Simulation summary

C12H14N6O in Cc, monoclinic | HSE06 hybrid DFT | computed Eg (direct) 5.73 eV | computed band gap with SOC 5.73 eV
BaCoP2O7 in P2_1/c, monoclinic | HSE06 hybrid DFT | computed Eg (direct) 4.88 eV
Pb2NbO2(SeO3)2Cl in P2_1, monoclinic | HSE06 hybrid DFT | computed Eg (direct) 3.75 eV | computed band gap with SOC 3.58 eV | computed direct gap Eg,dir with spin-orbit coupling included 3.76 eV; vs expt.: Pb2NbO2(SeO3)2Cl (monoclinic): band gap 3.67 eV
Fr2NpCl6 in Fm-3m, cubic | HSE06 hybrid DFT | computed Eg (direct) 3.66 eV
C24H30Dy2O18P6 in P-1, triclinic | HSE06 hybrid DFT (remark: 4f levels left out) | computed Eg (direct) 5.01 eV
CaEuNCl in R3m | HSE06 hybrid DFT | computed Eg (direct) 1.41 eV
Sr2SiS4 in P2_1/m, monoclinic | GW (G₀W₀@r²SCAN) | computed Eg (direct) 5.08 eV | Z factor at the valence band edge 0.78 | CBM quasiparticle weight Z 0.82 | computed band gap with SOC 4.88 eV | computed direct gap Eg,dir with spin-orbit coupling included 5.08 eV; vs expt.: optical gap 4.35 eV (roughly, the onset of absorption, at an unstated temperature, by diffuse reflectance, on a powder)
Zn2SnSe4 in P-42m | HSE06 hybrid DFT | computed Eg (direct) 1.34 eV | computed band gap with SOC 1.25 eV | computed direct gap Eg,dir with spin-orbit coupling included 1.25 eV
Pr2Fe2O3S2 in I4/mmm | HSE06 hybrid DFT (remark: 4f levels left out) | computed Eg (direct) 3.05 eV
Ag(VO)2(PO4)2 in P21/c | HSE06 hybrid DFT | computed Eg (direct) 2.07 eV
Na3Bi2ScSe6 in C2/m, monoclinic | r²SCAN+rVV10 | computed Eg (direct) 2.21 eV | computed band gap with SOC 1.38 eV
NbPCl10 in P-1, triclinic | r²SCAN+rVV10 | computed Eg (direct) 2.54 eV
FeAl4O7 in Cmcm | HSE06 hybrid DFT | computed Eg (direct) 3.15 eV
Na2Cu2B12O21 in C2/c, monoclinic | HSE06 hybrid DFT | computed Eg (direct) 4.57 eV
LiSnF5 in C2/c, monoclinic | HSE06 hybrid DFT | computed Eg (direct) 7.26 eV | computed band gap with SOC 7.26 eV | computed direct gap Eg,dir with spin-orbit coupling included 7.26 eV
RbBi2Cl7 in Cmmm, orthorhombic | HSE06 hybrid DFT | computed Eg (direct) 2.95 eV | computed band gap with SOC 2.04 eV | computed direct gap Eg,dir with spin-orbit coupling included 2.12 eV